DFT results

We ran HSE on a (110)-oriented TaMoNiAl surface in No. 216 (6.5 Å thick layer) and found that its density of states within about 0.2 eV of the Fermi energy is 0.541 states/eV per atom.
We ran HSE on the neutral N interstitial (N_i) in MnIr3 in No. 139 (32-atom supercell) and found that its total spin magnetic moment of the cell is 0.742 Bohr magnetons and its largest local spin magnetic moment μ_spin is 4.026 Bohr magnetons.
When a neutral vacancy on the Cr sublattice (v_Cr) (next to 4 Cr and 4 V) in VCr3 in No. 63 (32-atom supercell) is calculated with HSE, the density of states within about 0.4 eV of the Fermi energy is 0.523 states/eV per atom.
When 4H-SiC in P63mc is calculated with GGA-PBEsol, the average volume per atom is 10.3 Å^3/atom. Experimentally, SiC (R3m) has a volume of 10.33 Å³/atom (diffraction).
We ran LDA on the neutral H interstitial (H_i) in ScIrAu2 in No. 123 (32-atom cell, chemical potentials of the pure elements) (remark: doubtful: it includes the strain energy of another functional's geometry) and found that its ΔE_f is 0.20 eV.
We ran optB88-vdW on the (001) surface of La2Rh2Zn in C2/c (3.8 Å film) and found that its work function φ is 2.24 eV.
We ran SCAN+rVV10 on ZrTi2Pt9 in No. 123 (remark: doubtful: the average over energy may be far from the value at the Fermi level itself, and can even change the other way) and found that its density of states within about 0.4 eV of the Fermi energy is 0.497 states/eV per atom.
We ran GGA-PBEsol on a neutral B antisite on the Al site (BAl) in Nb4AlB in No. 124 (24-atom cell, chemical potentials of the pure elements) and found that its ΔE_f is 0.31 eV.
We ran HSE on RbMoPO5Cl in No. 129 and found that its net spin moment is 0.11 Bohr magnetons per atom.
When Ba at the La position (BaLa) in LaCoH6 in No. 166 (1-in-4 replacement) is calculated with r²SCAN, the substitution energy is 2.95 eV.
When a (10-10)-oriented Ti2V4W3 surface in No. 164 (11.3 Å thick layer) is calculated with HSE, the work function φ is 3.81 eV.
We ran GGA-PBEsol on TaPd2 in Fmmm (remark: doubtful: it relaxed to a cell whose proportions differ from the given one's by over 8%) and found that its second-order elastic constant C33 is 395.6 GPa, its second-order elastic constant C44 is 94.11 GPa, its VRH Poisson's ratio is 0.394, its polycrystalline P-wave velocity is 4.641 km s⁻¹, its S-wave velocity of the polycrystalline material is 1.942 km s⁻¹ and its Θ_D (elastic) is 262.1 K.
When a (101)-oriented Y5PtAu4 surface in No. 123 (3.5 Å thick layer) is calculated with r²SCAN, the work function φ is 3.58 eV.
We ran r²SCAN on a neutral Ag-on-Ir antisite in La2IrAgZn in P-1 (30-atom cell) and found that its density of states within about 0.4 eV of the Fermi energy is 0.697 states/eV per atom.
When TiNiAl5 in No. 160 is calculated with HSE, the density of states within about 0.4 eV of the Fermi energy is 0.388 states/eV per atom.
We ran PBEsol+DMFT on WFe4Zn in F-43m and found that its largest persistent d-electron local moment in the paramagnet is 0.926 Bohr magnetons and its largest unscreened (instantaneous) d-shell local moment is 1.983 Bohr magnetons.